{"formula": "Tb8CrTe13Cl", "sg": "Cmc21, #36", "xc": "r2SCAN+rVV10", "V/N [Å³/atom]": 28.4, "experimental value": "volume 28.20 Å³/atom (153 K, diffraction)"}
{"formula": "SrCu2In4", "sg": "Pnma, #62", "xc": "DFT-r2SCAN", "V/N [Å³/atom]": 22.0}
{"formula": "YSc2AuC", "sg": "P4/mmm", "xc": "DFT-r2SCAN", "V/N [Å³/atom]": 19.5}
{"formula": "Ti4Nb3Rh", "sg": "Pmmm", "xc": "DFT-r2SCAN", "V/N [Å³/atom]": 16.6}
{"formula": "La4YSc", "sg": "Cmmm, #65", "xc": "DFT-r2SCAN", "V/N [Å³/atom]": 35.1}
{"formula": "RbSrZnF6", "sg": "Imma", "xc": "DFT-r2SCAN", "V/N [Å³/atom]": 16.4}
{"formula": "KLiSiP2", "sg": "C2/m", "xc": "DFT-r2SCAN", "V/N [Å³/atom]": 22.1}
{"formula": "AgCuGaF6", "sg": "C2/c, #15", "xc": "r2SCAN+U", "V/N [Å³/atom]": 13.5}
{"formula": "Cr4TiTe8", "sg": "P-3m1, #164", "xc": "r2SCAN+rVV10", "V/N [Å³/atom]": 25.4}
{"formula": "Ba2Pd6SnSi", "sg": "C2/m", "xc": "DFT-r2SCAN", "V/N [Å³/atom]": 22.6}
{"formula": "LaZnSbS", "sg": "R-3m", "xc": "r2SCAN+rVV10", "V/N [Å³/atom]": 26.6}
{"formula": "ZrMn2BC", "sg": "Cmcm", "xc": "DFT-r2SCAN", "V/N [Å³/atom]": 11.1}
{"formula": "La2IrPd", "sg": "P21/m", "xc": "DFT-r2SCAN", "V/N [Å³/atom]": 24.8}
{"formula": "Na2PdBr6", "sg": "P21/c, #14", "xc": "r2SCAN+rVV10", "V/N [Å³/atom]": 26.2}
{"formula": "Ti7Br16", "sg": "P21/c, #14", "xc": "r2SCAN+U+rVV10", "V/N [Å³/atom]": 27.4, "experimental value": "Ti7Br16 (Pnnm): volume 25.48 Å³/atom (diffraction)"}
{"formula": "Zr4Cr2Ge5", "sg": "Ibam", "xc": "DFT-r2SCAN", "V/N [Å³/atom]": 17.7}
{"formula": "Cs8CmO6", "sg": "P-1, #2", "xc": "r2SCAN+rVV10", "V/N [Å³/atom]": 27.2}
{"formula": "LiPdF6", "sg": "R-3, #148", "xc": "DFT-r2SCAN", "V/N [Å³/atom]": 11.6}
{"formula": "LaAu4In2", "sg": "I4/mmm, #139", "xc": "DFT-r2SCAN", "V/N [Å³/atom]": 21.2}
{"formula": "MnFe2(PO4)3", "sg": "C2/c, #15", "xc": "r2SCAN+U", "V/N [Å³/atom]": 11.9}
{"formula": "ScAg7", "sg": "Fm-3m, #225", "xc": "DFT-r2SCAN", "V/N [Å³/atom]": 17.8}
{"formula": "C6H4BrHgNO2", "sg": "C2/c, #15", "xc": "r2SCAN+rVV10", "V/N [Å³/atom]": 12.2, "experimental value": "volume 12.73 Å³/atom (293 K, diffraction)"}
{"formula": "Ca4Ag3Si", "sg": "R-3m, #166", "xc": "DFT-r2SCAN", "V/N [Å³/atom]": 24.4}
{"formula": "KPt5", "sg": "P6/mmm, #191", "xc": "DFT-r2SCAN", "V/N [Å³/atom]": 18.6}